L21 TbAu2In: theory against experiment

Volume: calculated: PBE 21.83 Å³/atom; r²SCAN 21 Å³/atom; PBEsol 20.51 Å³/atom; MACE-MPA-0 (machine-learned potential) 21.62 Å³/atom; SevenNet-l3i5 (machine-learned potential) 21.63 Å³/atom | expt.: 20.65 Å³/atom (diffraction)
Lattice constant a: calculated: PBE 7.042 Å; PBEsol 6.898 Å | expt.: 6.913 Å